Calculated properties

rhombohedral Ca2Zn17 [R-3m] | r²SCAN | V/N 15.8 A^3/atom
WC-type NNb, Te at infinite dilution | r²SCAN | heat of solution of tellurium on the nitrogen sublattice 7.26 eV | enthalpy of solution of Te substituting for N at the solubility limit 7.87 eV | volume change per Te atom substituting for N 21.8 Å^3
triclinic As16S17 [P1], substitutional Hf on the As site (HfAs) | the study of a defect (r²SCAN+rVV10, along one configuration coordinate) | full width at half height of the defect luminescence band at 300 K 0.34 eV | Huang–Rhys parameter S of the defect center 25.7
tetragonal CeC2 [I4/mmm] | r²SCAN | V/N 15.5 A^3/atom; vs expt.: volume 16.21 Å³/atom (diffraction)
triclinic CaO3Pb [P-1] | r²SCAN | magnetic moment 0.00 μB/atom
RuTeSe [P213] | r²SCAN | electronic contribution to the dielectric constant from r2SCAN 16.71
monoclinic Ru4U2Y3 [C2/m] | r²SCAN | maximum magnetic moment on an individual atom 1.04 μ_B | μ0M 0.00 T | magnitude of the spin polarization at the Fermi level 0.00 % | magnetic energy difference ΔE = E_other − EFM (lowest-energy other order) -10 meV per magnetic atom
triclinic Ag7Ga8LiO16 [P1] | r²SCANh | V/N 13.3 A^3/atom
hexagonal Al2Fe3Ge(11-22) surface [P63/mmc] | r²SCAN | workfunction 4.29 eV
tetragonal N4TiY4 [I4/m] | r²SCAN | modulus of rigidity 92 GPa | Young's modulus 226 GPa
orthorhombic Ba2IrO5(001) surface [Pnma] | r²SCAN | chlorine adsorption energy calculated with the r²SCAN functional 0.17 eV
tetragonal HHf2Sb2 [P-4m2] | r²SCAN | V/N 19.0 A^3/atom